Computed values

With LDA, we obtain for Co3Pt3Al2 (Fmmm, #69) (spins antiparallel between neighbouring (001) planes) a net magnetization of 0.00 Bohr magnetons per atom.
With LDA, we obtain for CaGe2 (P6/mmm) (on the lattice of EuGe2) a DOS within ~0.2 eV of EF of 0.384 states/eV per atom and an average band velocity magnitude at EF of 7.743 10⁵ m/s.
Calculations on GeSi7 (P-43m, #215) with PET-OMat-S (machine-learned potential) yield a mean atomic volume of 20.8 A^3/atom.
With PBEsol, we obtain for MgZn2S3 (P3m1) a mean atomic volume of 20.3 A^3/atom.
Calculations on L12 Pt3Pb (Pm-3m) with PW91 yield a mean atomic volume of 17.9 A^3/atom. When Pt3Pb (Pm-3m) is measured, the volume is 16.71 Å³/atom (diffraction).
Calculations on IrCuAl2 (P4/mmm, #123) with PBEsol yield a DOS within ~0.2 eV of EF of 0.286 states/eV per atom.
Calculations on YGa2Al2N5 (Cm, #8) with PBE yield a ρ_calc of 5.568 g/cm³, a mean distance to the closest neighbouring atom of 2.038 Å, a length of lattice vector a of 10.09 Å, a cell length b of 3.038 Å, a c of 7.633 Å and a conventional-cell β of 116.1 degrees.
Calculations on KLaV2O6 (P4/mmm, #123) with r2SCAN (remark: doubtful: it includes the strain energy of another functional's geometry) yield a formation energy from the elements of -2.93 eV per atom.
With PBEsol, we obtain for Mg3Se2Te (P3m1, #156) (-0.75% (0001) biaxial strain) an out-of-plane strain normal to (0001) of 0.759 %.
Calculations on Mo2SSe3 (P-3m1, #164) with PBE+D3(BJ) yield a mean atomic volume of 19.1 A^3/atom.
With PBE, we obtain for LaNi2Zn (P63/mmc, #194) (+3% (10-10) biaxial strain) a mean atomic volume of 17.2 A^3/atom.
With PW91, we obtain for Zn4Sn2SiGeN8 (P1, #1) (-2% (001) biaxial strain) an electron effective mass of 0.16 m₀.
With PET-MAD-S 1.6 (machine-learned potential), we obtain for Hf2WTiO8 (C2/m, #12) (+0.8% (010) biaxial strain) an elastic strain energy of 1.263 meV/atom and a ⟨σ∥⟩ (tension positive) of 2.279 GPa.
Calculations on AsF5 (arsenic pentafluoride) (I4/m, #87) (+1% (001) biaxial strain) with HSE06@PBE yield a calculated bandgap energy of 5.78 eV.
Calculations on PbGe2SiO8 (P3m1, #156) with PBEsol yield a mean atomic volume of 22.4 A^3/atom.
With PET-OMat-S (machine-learned potential), we obtain for YScAlN3 (Imm2, #44) a min. optical phonon freq. at Γ (imag. as negative) of -227.8 1/cm.
Calculations on SiGe (Amm2) (+1.2% biaxial strain in the (100) plane) with GFN1-xTB (tight binding) yield an elastic strain energy of 3.001 meV/atom and a ⟨σ∥⟩ (tension positive) of 1.705 GPa.
With r2SCAN, we obtain for Zr2Se3Te (P-3m1, #164) a DOS within ~0.4 eV of EF of 0.143 states/eV per atom.
With AM05, we obtain for CuInW2O8 (C2/c) (-1% biaxial strain in the (001) plane) a calculated minimum direct band gap of 0.750 eV.
Calculations on HfVN2 (P4/mmm, #123) (-1.2% uniaxial deformation along [100]) with MACE-MPA-0 (machine-learned potential) (remark: not the ground state) yield an elastic strain energy of 1.475 meV/atom and a uniaxial stress (tension positive) of -3.765 GPa.
With PBE, we obtain for Co2InBi (P21, #4) (P = 4 GPa) a mean atomic volume of 16.4 A^3/atom.
Calculations on an isolated sheet of ReMoO6 (in the WMoO6 lattice) with LDA yield a DOS within ~0.2 eV of EF of 0.182 states/eV per atom.
With PBEsol, we obtain for CuMnO2 (P-1, #2) (P = 5 GPa) (remark: doubtful: the gap is so narrow that the bands may be inverted) an electron effective mass of 0.78 m₀.
Calculations on YGa2N3 (P3m1) with MACE-MPA-0+D3(BJ) (machine-learned potential) yield a mean atomic volume of 13.6 A^3/atom.